First-principles data

* tetragonal BiOBr [P4/nmm], +0.75% uniaxial strain along [100]: optB88-vdW (remark: doubtful) hole mass (harmonic mean over directions) 1.219 m_e
* ordered Ga0.2Al0.8P [Cm]: r2SCAN (remark: doubtful: it includes the strain energy of another functional's geometry) energy of formation -0.7 eV/atom
* ZrO2 [P42/nmc], -1.6% biaxial strain in the (001) plane: LAK energy relative to the unstrained cell 11.07 meV/atom, mean in-plane stress, positive in tension -9.250 GPa
* TiRuTe [F-43m]: r2SCAN elastic constant C44 58.16 GPa, Poisson's ratio (Hill average) 0.333, longitudinal speed of sound in a polycrystal 5.413 km/s, transverse speed of sound in a polycrystal 2.710 km/s, elastic Debye temperature 339.8 K
* WSeTe [P-3m1], P-3m1 order with 0% unlike pairs: r2SCAN (remark: doubtful: it includes the strain energy of another functional's geometry) energy of formation -0.3 eV/atom
* tetragonal AgInSe2: PBEsol volume 27 Å³/atom; vs expt.: volume 27.00 Å³/atom (diffraction)
* GeSi2O6 [C2], -1.6% biaxial strain in the (001) plane: PBEsol longest distance from Ge to its first shell of neighbours 1.743 Å, strain normal to the (001) plane 0.569 %
* GaAlBi2 [R3m]: PET-OMat-S (machine-learned potential) volume 34 Å³/atom
* Cs2NaCoF6 [Fm-3m]: PBE net moment 0.4 μB/atom
* Mg4CBr4 [I4/mmm], at 3 GPa: PBE+D3 computed smallest direct gap 1.218 eV
* NaCl-type AlAs, +3% equibiaxial strain in (001): LAK density of states within about 0.2 eV of the Fermi level 0.372 states/eV per atom, mean Fermi velocity 7.167 10⁵ m/s, energy relative to the unstrained cell 19.00 meV/atom, mean in-plane stress, positive in tension 5.030 GPa
* TiNb5C3N3 [Cm]: PBE volume 11 Å³/atom